Simulation summary

- Li2CdSnS4 in Pmn2_1, no. 31, under biaxial strain of +1.5% in the (010) plane: HSE06@PBE theoretical smallest valence-to-conduction band gap at the same k-point 2.865 eV [expt.: unstrained Li2CdSnS4 (Pmn21): band gap = 3.26 eV (powder, diffuse reflectance)]
- Zr2WVO8 in Cmmm, no. 65: SevenNet-l3i5 (machine-learned potential) V/N 12.4 Å³ per atom
- In2GaP3 in Cm, no. 8: PBE ΔHf -0.28 eV atom⁻¹
- CaZnBiF in P4/nmm, no. 129: PBEsol V/N 20.4 Å³ per atom